Computed values

ordered AlSe₀.₅S₀.₅ (P-6m2, hexagonal), P-6m2 order with 0% unlike pairs
functional: r²SCAN+D4
remark: doubtful: it includes the strain energy of another functional's geometry
energy relative to the P-6m2 order with 33% unlike pairs: -0.161 meV/atom

ordered BiTe₀.₅Se₀.₅ (P3m1, trigonal)
functional: PBE+D3(BJ)
elastic constant C44: 34.24 GPa

Ni4N (Pm-3m)
functional: HSEsol
calculated band gap: 0.0 eV

NdNiO₃ (Pm-3m, cubic), at 3 GPa
functional: rSCAN
magnetic moment: 0.8 μB/atom

HfTiZr₂O₈ (I-42m, tetragonal), +0.75% uniaxial strain along [001]
functional: PBEsol
calculated band gap: 3.4 eV

ordered Sn₀.₂₅Si₀.₇₅O₂ (Immm, orthorhombic), -1% biaxial strain in the (001) plane
functional: PBEsol
calculated smallest direct gap: 3.478 eV

4H-ZnS (P63mc), -4.5% biaxial strain in the (0001) plane
functional: PBE
energy relative to the unstrained cell: 40.95 meV/atom
mean in-plane stress, positive in tension: -7.398 GPa

B2 MgAg (Pm-3m, cubic)
functional: MACE-MPA-0 (machine-learned potential)
remark: without LO-TO splitting
highest zone-center phonon: 186 cm-1

SrMn₂As₂ (P-3m1, trigonal), spins ferromagnetic
functional: PBEsol
formation energy: -0.4 eV/atom

La₃Ti₂AlO₉ (P-3m1, trigonal), +3% shear strain between [0001] and [11-20]
functional: PBEsol
calculated band gap: 0.0 eV

Ag₆BiSbSe₆ (R3, rhombohedral)
functional: GLLB-SC
calculated band gap: 1.5 eV

Ga₂AlP₃ (I-4m2, tetragonal), -1.6% biaxial strain in the (001) plane
functional: PBE
energy relative to the unstrained cell: 4.718 meV/atom
mean in-plane stress, positive in tension: -2.224 GPa

FeCo2NiB2 (Cm)
functional: PBEsol
density of states within about 0.2 eV of the Fermi level: 1.085 states/eV per atom
spin polarisation near the Fermi level: -48.78 %
largest spin moment on one atom: 2.041 μB

KAg₂PS₄ (I-42m, tetragonal), at 6 GPa
functional: PBEsol+D3
remark: doubtful
electron effective mass: 0.81 m_e

zinc-blende GaAs (F-43m), +1.5% biaxial strain in the (110) plane
functional: GFN1-xTB (tight binding)
volume: 25 Å³/atom
measured: unstrained GaAs (F-43m): volume 22.59 Å³/atom (diffraction)

Zn₅Hg₂SeTe₆ (Imm2, orthorhombic)
functional: PET-MAD-S 1.6+D3(BJ) (machine-learned potential)
remark: without LO-TO splitting
highest zone-center phonon: 210 cm-1